DFT results

When K4PtNi (R-3m) is calculated with PBEsol, the cell parameter a is 5.326 Å, the c lattice constant is 26.34 Å, the ρ is 3.159 g/cm^3, the average nearest-neighbour interatomic distance is 3.235 Å, the min. Ni–1NN distance is 3.292 Å and the maximum distance from Ni to its first-shell neighbors is 3.365 Å.
We ran PBEsol on CrMoS6 (P4/mmm) (at a pressure of 4 GPa) and found that its cell parameter a is 4.480 Å, its c lattice constant is 8.938 Å, its ρ is 3.151 g/cm^3, its average nearest-neighbour interatomic distance is 2.217 Å and its mean bond length between the Cr site and its 6 nearest neighbours is 2.219 Å.
When VWO5 (Amm2) is calculated with PBEsol, the cell parameter a is 3.723 Å, the lattice parameter b is 3.753 Å, the c lattice constant is 12.47 Å, the ρ is 6.002 g/cm^3 and the average nearest-neighbour interatomic distance is 1.869 Å.
When unstrained LuGaO3 (phase not stated) is measured, the density is 8.8 g/cm³. When LuGaO3 (P6_3/mmc) (-2.4% axial strain in the [1-100] direction) is calculated with PBEsol, the cell parameter a is 3.362 Å, the c lattice constant is 11.68 Å, the ρ is 8.375 g/cm^3, the average nearest-neighbour interatomic distance is 1.977 Å, the min. Ga–1NN distance is 1.918 Å and the maximum distance from Ga to its first-shell neighbors is 1.961 Å.
We ran PBE on Co6HfZr2Si6 (C2/m) (+3% isotropic strain within the (100) plane) and found that its cell parameter a is 10.17 Å, its lattice parameter b is 3.850 Å, its c lattice constant is 11.55 Å, its ρ is 7.008 g/cm^3, its average nearest-neighbour interatomic distance is 2.396 Å and its min. Co–1NN distance is 2.252 Å.
When ordered YSc2.5In0.5N4 (C222) is calculated with r2SCAN, the cell parameter a is 6.569 Å, the lattice parameter b is 9.240 Å, the c lattice constant is 6.572 Å, the ρ is 5.241 g/cm^3 and the average nearest-neighbour interatomic distance is 2.264 Å.
Experimentally, SbSBr (Pnma) has a = 8.178, b = 3.934, c = 9.7 Å (diffraction, on the paper's own axes). Experimentally, unstrained SbSBr (Pnma) has a density of 4.94 g/cm³ (298 K, X-ray). We ran PBE+D3(BJ) on SbSBr (Pnma) (+2% isotropic strain within the (010) plane) and found that its cell parameter a is 8.344 Å, its lattice parameter b is 3.901 Å, its c lattice constant is 9.919 Å, its ρ is 4.808 g/cm^3, its average nearest-neighbour interatomic distance is 2.656 Å and its min. Sb–1NN distance is 2.514 Å.
As measured, Y2Zn17 (R-3m) has a = 8.971, c = 13.139 Å (single crystal, single-crystal diffraction). When Y2Zn17 (R-3m) is calculated with PBEsol, the cell parameter a is 8.812 Å, the c lattice constant is 12.88 Å, the ρ is 7.414 g/cm^3, the average nearest-neighbour interatomic distance is 2.579 Å, the min. Y–1NN distance is 3.040 Å and the maximum distance from Y to its first-shell neighbors is 3.379 Å.
We ran PBE on Th2Zn17-type Sm2Fe15Al2 and found that its cell parameter a is 8.407 Å and its c lattice constant is 12.60 Å.
When SrCa2F6 (P-3m1) (-1.2% biaxial strain in the (0001) plane) is calculated with PBEsol, the cell parameter a is 3.874 Å, the c lattice constant is 9.677 Å, the ρ is 3.721 g/cm^3, the average nearest-neighbour interatomic distance is 2.353 Å, the min. F–1NN distance is 2.326 Å and the maximum distance from F to its first-shell neighbors is 2.750 Å.
When ordered Cd0.5Zn0.5O (Pmc2_1) (+2% axial strain in the [001] direction) is calculated with PBE, the cell parameter a is 3.410 Å, the lattice parameter b is 6.002 Å, the c lattice constant is 5.672 Å, the ρ is 6.003 g/cm^3, the average nearest-neighbour interatomic distance is 2.056 Å and the min. O–1NN distance is 1.995 Å.
We ran PBEsol on Fe7Ni (P-6m2) (-1% uniaxial strain along [0001]) and found that its cell parameter a is 2.436 Å, its c lattice constant is 15.38 Å, its ρ is 9.450 g/cm^3, its average nearest-neighbour interatomic distance is 2.368 Å, its min. Fe–1NN distance is 2.352 Å and its maximum distance from Fe to its first-shell neighbors is 2.439 Å.
We ran PBE on Sr2Ni3Al9 (Cmcm) and found that its cell parameter a is 13.01 Å, its lattice parameter b is 7.615 Å and its c lattice constant is 9.621 Å.
We ran PBE+D3(BJ) on WMoS3Te (Imm2) and found that its cell parameter a is 3.235 Å, its lattice parameter b is 25.67 Å, its c lattice constant is 5.558 Å, its ρ is 7.248 g/cm^3, its average nearest-neighbour interatomic distance is 2.455 Å and its min. Mo–1NN distance is 2.407 Å.
We ran PBEsol on TiNbO4 (Cmmm) (-1.5% uniaxial strain along [100]) and found that its cell parameter a is 6.521 Å, its lattice parameter b is 6.746 Å, its c lattice constant is 2.973 Å, its ρ is 5.199 g/cm^3, its average nearest-neighbour interatomic distance is 1.972 Å and its min. Nb–1NN distance is 1.987 Å.
When ordered Ga0.2Al0.8Sb (Imm2) (+2% axial strain in the [010] direction) is calculated with PBEsol, the cell parameter a is 4.357 Å, the lattice parameter b is 22.21 Å, the c lattice constant is 6.091 Å, the ρ is 4.432 g/cm^3, the average nearest-neighbour interatomic distance is 2.667 Å and the min. Al–1NN distance is 2.670 Å.